Simulation summary

Within GGA-PBEsol, orthorhombic Sn2CSe6 (No. 21) is found to have an atomic volume of 33 Å³ per atom.
Hf2N2O (I4/mmm) (at 4.5 GPa) was studied in GGA-PBEsol, where its atomic volume equals 17 Å³ per atom.
Within MACE-MPA-0 (machine-learned potential), c-Zr3N4 (No. 220) is found to have an atomic volume of 11 Å³ per atom. Experiment gives it a volume of 10.94 Å³/atom (diffraction).
Ba2Hf2P3I3 (P-6m2) was studied in GGA-PBEsol, where its atomic volume equals 31 Å³ per atom.